{"compound": "defect chalcopyrite CdIn2Te4", "space_group": "I-4", "experiment": "volume = 34.10 Å³/atom (diffraction)", "method": "PBE+D3(BJ)", "volume per atom [Å^3/atom]": 35.2}
{"compound": "EuAg5", "space_group": "P6/mmm", "experiment": "volume = 21.17 Å³/atom (diffraction)", "method": "PET-OMat-S (machine-learned potential)", "volume per atom [Å^3/atom]": 21.9}
{"compound": "GaAl3Sb4", "space_group": "Pmm2", "method": "DFT-PBEsol", "volume per atom [Å^3/atom]": 27.8}
{"compound": "rock-salt GeSe", "space_group": "Fm-3m", "system": "P = 4 GPa", "experiment": "GeSe (Pnma) at ambient pressure: volume = 22.57 Å³/atom (diffraction)", "method": "DFT-PBEsol", "volume per atom [Å^3/atom]": 20.3}
{"compound": "AuCuSn2", "space_group": "P-3m1", "method": "PET-MAD-S 1.6 (machine-learned potential)", "volume per atom [Å^3/atom]": 20.7}
{"compound": "PdZnP4", "space_group": "Pc", "method": "PW91", "volume per atom [Å^3/atom]": 17.7}
{"compound": "cubic CsPbF3", "experiment": "volume = 22.12 Å³/atom (diffraction)", "method": "PET-OMAD-S+D3(BJ) (machine-learned potential)", "volume per atom [Å^3/atom]": 21.8}
{"compound": "Ge3Si2C", "space_group": "Imm2", "system": "+1.5% [001] uniaxial strain", "method": "SevenNet-0 (machine-learned potential)", "volume per atom [Å^3/atom]": 17.8}
{"compound": "TaMoSn2S8", "space_group": "Pmm2", "system": "biaxially strained by +0.5% in the (010) plane", "method": "rev-vdW-DF2", "remark": "doubtful: it relaxed to a cell whose proportions differ from the given one's by over 8%", "volume per atom [Å^3/atom]": 21.9}
{"compound": "ordered Hf0.5Ti0.5", "space_group": "Cmmm", "method": "PET-OMat-S (machine-learned potential)", "volume per atom [Å^3/atom]": 19.8}
{"compound": "BaIn4Ga3", "space_group": "P4/mmm", "method": "DFT-PBE", "volume per atom [Å^3/atom]": 26.9}
{"compound": "Hf3N4", "space_group": "I-43d", "method": "SCAN", "volume per atom [Å^3/atom]": 15.0}
{"compound": "ordered GaP0.8As0.2", "space_group": "Imm2", "method": "GFN1-xTB (tight binding)", "volume per atom [Å^3/atom]": 22.8}
{"compound": "ZnO", "space_group": "P42/mnm", "experiment": "ZnO (P63mc): volume = 11.90 Å³/atom (293 K, diffraction)", "method": "PET-MAD-S 1.6+D3(BJ) (machine-learned potential)", "volume per atom [Å^3/atom]": 12.2}
{"compound": "Na2LiClBr2", "space_group": "P3m1", "system": "biaxially strained by -2% in the (0001) plane", "method": "PET-OMat-S (machine-learned potential)", "volume per atom [Å^3/atom]": 23.2}
{"compound": "ordered Sc0.25In0.25Al0.5N", "space_group": "I-4", "method": "MACE-MPA-0 (machine-learned potential)", "volume per atom [Å^3/atom]": 12.7}
{"compound": "Sn3Se2S4", "space_group": "P-1", "method": "r2SCAN+D3(BJ)", "volume per atom [Å^3/atom]": 24.1}
{"compound": "LuTe", "space_group": "P6_3/mmc", "experiment": "LuTe (Fm-3m): volume = 26.48 Å³/atom (diffraction)", "method": "DFT-PBE", "volume per atom [Å^3/atom]": 27.7}
{"compound": "wurtzite MgO", "experiment": "MgO (Fm-3m): volume = 9.35 Å³/atom (300 K, diffraction)", "method": "DFT-PBEsol", "volume per atom [Å^3/atom]": 11.8}
{"compound": "Cu3In", "space_group": "P-3m1", "system": "P = 4 GPa", "method": "DFT (LDA)", "volume per atom [Å^3/atom]": 13.4}
{"compound": "ordered Mg0.5Zn0.5Se", "space_group": "R3m", "method": "DFT-PBEsol", "volume per atom [Å^3/atom]": 24.2}
{"compound": "GeSb2Se2Te2", "space_group": "R-3m", "system": "biaxially strained by +3% in the (0001) plane", "method": "DFT-PBEsol", "volume per atom [Å^3/atom]": 27.0}
{"compound": "AlB5N6", "space_group": "P-62m", "system": "+3% [1-100] uniaxial strain", "method": "r2SCAN+D3(BJ)", "volume per atom [Å^3/atom]": 9.6}
{"compound": "VOTe", "space_group": "Pmn21", "method": "PET-OMat-S (machine-learned potential)", "remark": "doubtful: it relaxed to a cell whose proportions differ from the given one's by over 8%", "volume per atom [Å^3/atom]": 21.8}